DFT results

Ti₃CN₂ (space group P6₃/mmc)
functional: r2SCAN
formation energy: -1.61 eV per atom

CsRbH2Br4 (space group C2/m)
functional: r2SCAN+rVV10
density: 3.20 g/cm³
energy above competing phases: 31 meV/atom
cohesive energy: 2.67 eV/atom

Ra2CaCl6 (space group Immm)
functional: r2SCAN+rVV10
magnetic moment: 0.00 μB per atom

LaThH8 (space group P4/mmm)
functional: PBE
formation energy: -0.22 eV per atom

LiCoGa₂ (space group Fm3̄m)
functional: r2SCAN
remark: the magnetic order is undecided
largest atomic moment: 0.50 μB
magnetisation: 0.00 T
size of the spin polarisation at Fermi level: 0.0 %
lead of parallel spins over the best other order: -3 meV per magnetic atom

Rb2Na2BaP2 (space group R-3m)
functional: r2SCAN+rVV10 with independent particles and HSE06's gap, where absorption reaches 1 per μm
remark: by direct transitions alone, 0.16 eV above the indirect gap
photon energy at which absorption reaches 1 per μm: 1.57 eV

VRh (space group Cmmm)
functional: r2SCAN
formation energy: -0.44 eV per atom

LaCu5PO (space group I4/mmm)
functional: r2SCAN+rVV10
formation energy: -1.00 eV per atom

CsRb₂VO₄ (space group I4̄2m)
functional: r2SCAN
density: 3.99 g/cm³
energy above competing phases: 43 meV/atom
cohesive energy: 4.59 eV/atom

NbH₃ (space group Pm3̄n)
functional: r2SCAN
volume: 6.3 Å³ per atom

Na2PtAs2 (space group Cmcm)
functional: r2SCAN+rVV10
magnetic moment: 0.00 μB per atom

D019 YAl₃
functional: r2SCAN+rVV10
magnetic moment: 0.00 μB per atom

Cs₂SrTa₂O₇ (space group C2/c)
functional: HSE06
computed band gap: 5.67 eV

ScZrCd (space group I4mm)
functional: anisotropic Eliashberg theory in PBEsol
superconducting temperature by anisotropic Eliashberg theory: 0.0 K

Na₃HoCl₆ (space group R3)
functional: r2SCAN, of the electrons alone, at long wavelengths
refractive index: 1.598
birefringence: 0.000

CaBePH (space group P3m1), temperature: 300, carriers: holes, doping: 19
functional: r2SCAN
holes' deformation potential: 1.4 eV
electronic permittivity, as AMSET was given it: 7.8
static permittivity, as AMSET was given it: 13.9
polar phonon's effective energy: 46 meV
longitudinal modulus, as AMSET was given it: 157 GPa

PdAuAl₄ (space group R3̄m)
functional: r2SCAN
magnetic moment: 0.00 μB per atom

Ag₂GeWO₆ (space group R3̄)
functional: r2SCAN
formation energy: -1.42 eV per atom

LiBaInAs₂ (space group Cmc2₁)
functional: HSE06
magnetic moment: 0.00 μB per atom

NbSe₂Cl₂ (space group C2/m)
functional: HSE06
computed least direct gap: 1.59 eV

BaSnGeH (space group P4/nmm)
functional: r2SCAN+rVV10
computed band gap: 0.00 eV

Ba₂GaGe₃ (space group P6̄m2)
functional: r2SCAN
density: 5.56 g/cm³
energy above competing phases: 49 meV/atom
cohesive energy: 3.68 eV/atom
states at Fermi level: 0.40 per eV per atom

LaC₂ (space group Pa3̄)
functional: r2SCAN
volume: 17.9 Å³ per atom
experiment: LaC2 (I4/mmm): volume = 16.95 Å³/atom (diffraction)

CdSnSBr₂ (space group Cmcm)
functional: HSE06
computed least direct gap: 3.08 eV

SbBr3 (space group R-3)
functional: r2SCAN+rVV10
computed band gap: 2.87 eV

Li₅BaF₇ (space group P31c)
functional: r2SCAN
remark: without LO-TO splitting
highest zone-center phonon: 657 cm⁻¹

TbAl4 (space group Imma)
functional: r2SCAN
volume: 18.8 Å³ per atom

MgIn2SnAs4 (space group I-42m)
functional: r2SCAN+rVV10
static dielectric constant: 13.6

TlPbSeCl (space group P4/mmm)
functional: r2SCAN+rVV10
magnetic moment: 0.00 μB per atom

8H-ZnS
functional: r2SCAN
formation energy: -0.98 eV per atom
experiment: ZnS (F-43m): formation enthalpy = -205.98 kJ/mol (298 K, more stable of two crystalline forms)

TaSbO4 (space group Pna21)
functional: r2SCAN
electronic permittivity by r2SCAN: 5.33

AlGeTe₃ (space group R3̄), temperature: 300, doping: 19
functional: a constant relaxation time in r2SCAN
Seebeck coefficient with 10¹⁹ electrons per cm³ at 300 K from the bands alone: -322 μV/K
Seebeck coefficient with 10¹⁹ holes per cm³ at 300 K from the bands alone: 429 μV/K